Simulation summary

KRhSe2 (P-3m1), using the KRhS2 cell parameters
functional: HSE06
computed smallest valence-to-conduction band gap at the same k-point: 2.203 eV

ScZrV2Sb2 (I4mm)
functional: PET-OMAD-S (machine-learned potential)
shear modulus (VRH average): 44.74 GPa
aggregate Young's modulus Y (VRH): 119.4 GPa
C11: 142.5 GPa
C12: 114.4 GPa
C13: 96.40 GPa
C33: 183.3 GPa

ZrTiN2 (Pmma)
functional: LDA
near-Fermi-level density of states (DOS, window half-width ≈ 0.2 eV): 0.345 states/eV per atom

Nb7Ir (I4/mmm)
functional: r2SCAN
near-Fermi-level density of states (DOS, window half-width ≈ 0.2 eV): 0.649 states/eV per atom

platinum (Pt) (R-3m)
functional: LDA
near-Fermi-level density of states (DOS, window half-width ≈ 0.2 eV): 1.857 states/eV per atom
mean Fermi velocity ⟨v_F⟩: 3.492 10⁵ m/s
unscreened plasma energy averaged over polarisation directions: 7.378 eV
basal-plane Drude plasma energy ħω_p: 7.847 eV
ω_p ∥ c: 6.338 eV
orientation-averaged ρλ product: 4.303 10⁻¹⁶ Ω m²
experiment: Pt (Fm-3m): plasma energy 5.15 eV (Drude fit by eye to infrared optical constants); Pt (fcc, Fm-3m): plasma energy 5.15 eV (optical)

K2ScO6Cl (Fm-3m)
functional: r2SCAN
computed band gap: 0.90 eV

TiAgZnSn (P4mm)
functional: r2SCAN
cell volume per atom: 17.9 Å³/atom

GaAl2PN2 (P3m1)
functional: HSE06
computed band gap: 0.00 eV

MoZn2 (R-3m)
functional: PET-MAD-S 1.6 (machine-learned potential)
remark: doubtful: the cell is unstable against strain in DFT
C44: 61.58 GPa
ν (Hill average): 0.334
polycrystalline longitudinal elastic wave velocity v_l: 4.787 km/s
speed of sound (shear waves, polycrystal): 2.388 km/s
θ_D from the mean sound velocity: 327.5 K

ZrNb2MoS8 (P3m1)
functional: r2SCAN+D3(BJ)
remark: without LO-TO splitting
highest phonon wavenumber at q = 0 (without LO–TO splitting): 433 cm⁻¹

BiInO3 (Pmc21)
functional: HSE06
mass density: 7.974 g/cm³
average nearest-neighbor distance: 2.095 Å
unit-cell edge length a: 3.751 Å
b-axis length: 6.284 Å
length of lattice vector c: 6.569 Å
average distance from the In site to its 5 nearest neighbors: 2.114 Å

SrGaB2S5O (P1)
functional: r2SCAN
near-Fermi-level density of states (DOS, window half-width ≈ 0.4 eV): 0.186 states/eV per atom
frequency of the highest optical mode at Γ in the computed cell: 1263 cm⁻¹